Calculated properties

We ran LAK on ordered W0.5Mo0.5 (No. 65) (+1.5% axial strain in the [001] direction) and found that its lowest optical phonon at the zone centre (negative if imaginary) is 111.6 cm⁻¹.

When VSnS4 (P3m1) is calculated with PBE+D3(BJ), the volume is 20 Å³ per atom.

We ran PBE on CuGaCr4S8 (No. 216) (-1% axial strain in the [111] direction) (remark: doubtful) and found that its mean transverse strain is 0.231 %.

When PdNi3Si4 (No. 6) is calculated with GFN1-xTB (tight binding) (remark: doubtful: it relaxed to a cell whose proportions differ from the given one's by over 8%), the volume is 14 Å³ per atom.

We ran PET-OMAD-S (machine-learned potential) on HfZrNbN3 (P3m1) and found that its elastic constant C44 is 197.0 GPa, its Poisson's ratio (Hill average) is 0.271, its longitudinal speed of sound in a polycrystal is 6.690 km/s, its transverse speed of sound in a polycrystal is 3.752 km/s and its elastic Debye temperature is 555.4 K.

When a 2D slab of Mo2Se2STe is calculated with PW91 (remark: doubtful), the ionization energy is 4.9 eV.

When PdNi3GeSi3 (No. 6) is calculated with rev-vdW-DF2, the density of states within about 0.2 eV of the Fermi level is 0.296 states/eV per atom.

We ran LDA on ordered Zr0.5Hf0.5Si (No. 11) and found that its density of states within about 0.2 eV of the Fermi level is 0.249 states/eV per atom.

We ran PBE on V2Rh3Pd3 (No. 194) and found that its formation energy is -0.3 eV per atom.

When RbAu3NI (No. 156) is calculated with PBE (remark: doubtful: it includes the strain energy of another functional's geometry), the formation energy is 0.1 eV per atom.

We ran PBE on SrSc2NbO6 (R32) and found that its formation energy is -2.9 eV per atom.

We ran PBE on K2PtC2 (No. 164) ((0001)-plane biaxial strain: +2%, cell clamped out of plane) and found that its electron effective mass is 0.26 electron masses.

We ran r2SCAN on WHf3O8 (No. 65) (remark: doubtful: it includes the strain energy of another functional's geometry) and found that its formation energy is -3.3 eV per atom.

When Ba3Ti2SnO9 (No. 123) (biaxial ε∥ = +1.6%, (100) plane) is calculated with PBE, the electron effective mass is 0.68 electron masses.

We ran PBE on HfNF (No. 2) and found that its volume is 14 Å³ per atom.

We ran PET-OMat-S (machine-learned potential) on LaLuAl2O6 (No. 123) (at 1.5 gigapascals) and found that its volume is 10 Å³ per atom.

When Zr2N2O (No. 139) is calculated with PBEsol (remark: doubtful), the electron effective mass is 0.31 electron masses.

We ran PET-OMAD-S (machine-learned potential) on TaTiCSi (No. 160) (remark: without LO-TO splitting) and found that its highest zone-center phonon is 689 cm⁻¹.

When LuInGa2O6 (No. 8) is calculated with WC (remark: doubtful), the hole mass (harmonic mean over directions) is 1.334 m_e.

We ran SevenNet-l3i5 (machine-learned potential) on BaAg2O2 (No. 164) and found that its lowest optical phonon at the zone centre (negative if imaginary) is 38.94 cm⁻¹.

When KYSn2O6 (No. 38) (at 2.5 gigapascals) is calculated with r2SCAN, the hole mass (harmonic mean over directions) is 1.607 m_e.

When Ti3Mo3Co7 (No. 160) ((11-20)-plane biaxial strain: +1.5%, cell clamped out of plane) is calculated with PBEsol, the mean distance to the nearest neighbour is 2.457 Å, the shortest distance from Co to its first shell of neighbours is 2.347 Å and the longest distance from Co to its first shell of neighbours is 2.882 Å.

We ran PET-MAD-S 1.6 (machine-learned potential) on Sr2TiSnO6 (No. 87) (+0.75% axial strain in the [001] direction) and found that its energy relative to the unstrained cell is 0.530 meV/atom and its uniaxial stress, positive in tension is 1.812 GPa.

When PbCdSSe (No. 160) (biaxial ε∥ = +3%, (0001) plane) is calculated with PBE0, the computed band gap is 1.9 eV.

We ran LDA on Sn2OF5 (C2/m) and found that its electron effective mass is 0.49 electron masses.

When trigonal Te (P3121) (-2% biaxial strain in the (0001) plane) is calculated with CHGNet 0.3.0 (machine-learned potential) (remark: doubtful: it relaxed to a cell whose proportions differ from the given one's by over 8%), the energy relative to the unstrained cell is 1.390 meV/atom and the mean in-plane stress, positive in tension is -0.263 GPa.

When A15 Nb3Si (No. 223) (at 6 gigapascals) is calculated with PBEsol, the lowest optical phonon at the zone centre (negative if imaginary) is 26.40 cm⁻¹.

We ran GFN1-xTB (tight binding) on SiC (Imm2) (-1.5% biaxial strain in the (001) plane) and found that its volume is 11 Å³ per atom. As measured, unstrained SiC (51-layer polytype, R3m) has a volume of 10.34 Å³/atom (diffraction).

When ordered Sn0.5Ge0.5O2 (No. 65) (+1.2% axial strain in the [010] direction) is calculated with PBEsol, the energy relative to the unstrained cell is 1.754 meV/atom and the uniaxial stress, positive in tension is 4.589 GPa.

When ZrAlC2 (No. 123) is calculated with r2SCAN, the volume is 12 Å³ per atom.

When GeSb2Se2Te2 (No. 119) is calculated with r2SCAN, the density is 5.886 g/cm³, the mean distance to the nearest neighbour is 2.907 Å, the lattice constant a is 5.873 Å, the lattice constant c is 11.93 Å and the mean distance from the Sb site to its 6 nearest neighbours is 2.941 Å.

When Tl2ZnTiS4 (No. 12) is calculated with LDA (remark: doubtful: it includes the strain energy of another functional's geometry), the formation energy is -0.8 eV per atom.